First-principles data

VNCl (space group Cmmm, no. 65), P = 4 GPa by DFT-HSE06 → largest on-site spin moment 1.156 Bohr magnetons
CsCl-type AlRh by DFT-PBE → electronic density of states near the Fermi level (within about 0.2 eV) 0.286 states/eV per atom, mean Fermi velocity ⟨vF⟩ 5.497 10⁵ m/s
CuPt-ordered In2PAs (space group R3m, no. 160) by DFT-PBE → a-axis length 4.284 angstrom, c-axis lattice parameter 21.00 angstrom, mass per unit volume 5.007 g/cm3, mean nearest-neighbour distance 2.602 angstrom, minimum first-shell distance around P 2.579 angstrom, first-shell P bond distance (max.) 2.605 angstrom
MgZnO2 (space group P3m1) by DFT-PBEsol → theoretical minimum direct energy gap 1.375 eV; vs measured: MgZnO2 (alloy, P63mc): band gap = 4.5 eV (film)
WMo3SSe7, sheet by DFT-PBEsol → theoretical energy gap 1.45 eV
LuIn3 (space group Pm-3m, no. 221), under biaxial strain of -2.4% in the (001) plane by CHGNet 0.3.0 (machine-learned potential) → mean atomic volume 24.4 Å^3/atom; vs measured: unstrained LuIn3 (Pm-3m): volume = 23.59 Å³/atom (diffraction)
protoenstatite (MgSiO3), under biaxial strain of -4.5% in the (010) plane by HSE06@PBE → theoretical minimum direct energy gap 6.852 eV; vs measured: unstrained MgSiO3 (enstatite, Pbca): band gap = 8.8 eV (300 K, normal-incidence specular reflectance)
Li2ZnSnSe4 (space group I-4, no. 82), +2% biaxial strain parallel to (001), zero out-of-plane strain by DFT-PBE → mean nearest-neighbour distance 2.545 angstrom, minimum first-shell distance around Sn 2.586 angstrom, first-shell Sn bond distance (max.) 2.586 angstrom
Zr3TiZn8 (space group R3m, no. 160), uniaxially strained by +2.25% along [0001], zero transverse strain by CHGNet 0.3.0 (machine-learned potential) → energy difference ΔE with respect to the unstrained lattice 3.036 meV atom⁻¹, uniaxial stress (tension positive) 2.602 GPa
SnS2 (space group I-42d, no. 122), +2.4% shear deformation between [001] and [110] by revPBE → harmonic average of the effective mass of holes over crystal directions 0.502 mₑ
MnTe (space group P63/mmc, no. 194), under uniaxial strain of -1% in the [11-20] direction by DFT (LDA) (remark: not the ground state) → electronic density of states near the Fermi level (within about 0.2 eV) 1.271 states/eV per atom, mean Fermi velocity ⟨vF⟩ 2.711 10⁵ m/s, near-EF spin polarization -48.27 %, largest on-site spin moment 3.144 Bohr magnetons; vs measured: MnTe (P63/mmc): ordered moment = 4.62 μB (for Mn, at 2 K, by neutron diffraction, on a single crystal)
ScGa2AlO6 (space group Cm, no. 8) by MACE-MPA-0+D3(BJ) (machine-learned potential) → minimum optical phonon frequency ω_min at the Γ point (imaginary modes negative) 53.70 1/cm